r2SCAN meta-GGA run on trigonal Cu2CdSnO4 (P312, no. 149), ε_biax = +2% in the (10-10) plane finished: N(E) within ~0.4 eV of EF = 0.150 states/eV per atom
SevenNet-0 (machine-learned potential) run on AlSb (F-43m), +3% biaxial strain in the (001) plane finished: strain energy = 9.844 meV/atom, average in-plane stress (tensile positive) = 1.726 GPa
DFT (PBEsol) run on cubic Hg4SeS3 (P-43m, no. 215) finished: bulk modulus = 58 GPa
optB88-vdW run on rhombohedral Mg2AsBr (R3m, no. 160) finished: theoretical energy gap = 0.2 eV
DFT (PBEsol) run on Pb2ZrTiO6 (P4/mmm), on the lattice of Ba2ZrTiO6 finished: hole effective mass (harmonic mean over directions) = 0.451 m₀
LDA (VWN) run on InGa3SeS3 (P3m1) finished: CBM effective mass = 0.14 m₀
DFT-LDA run on orthorhombic Ag5Au3Sb4 (Pmm2, no. 25) finished: formation energy from the elements = 0.1 eV/atom
DFT (PBE) run on MoSeTe, sheet finished: lattice parameter a = 3.438 Å, b lattice parameter = 5.938 Å, mean distance to the closest neighbouring atom = 2.606 Å, distance between the outermost atomic planes = 3.664 Å
DFT (PBE) run on orthorhombic Co2AlNi (Pmmm, no. 47) (remark: without LO-TO splitting) finished: highest optical phonon frequency at Γ = 316 cm⁻¹
MACE-MPA-0+D3(BJ) (machine-learned potential) run on orthorhombic BaSnHf2O6 (Amm2, no. 38), uniaxial strain ε = +0.5% along [100] finished: mean atomic volume = 15 Å^3/atom
r2SCAN meta-GGA run on CuAl2-type Ta2Ni finished: calculated density = 15.03 g/cm^3, mean distance to the closest neighbouring atom = 2.558 Å, lattice parameter a = 6.196 Å, lattice constant c = 4.841 Å, mean distance d_avg of the 15 nearest atoms from the Ta site = 2.984 Å; vs experimental value: a = 6.216, c = 4.872 Å (diffraction)
DFT (PBEsol) run on orthorhombic HfTiO2S2 (Cmmm, no. 65) finished: calculated density = 5.870 g/cm^3, mean distance to the closest neighbouring atom = 2.162 Å, lattice parameter a = 6.699 Å, b lattice parameter = 8.663 Å, lattice constant c = 3.144 Å, mean distance d_avg of the 2 nearest atoms from the Hf site = 2.123 Å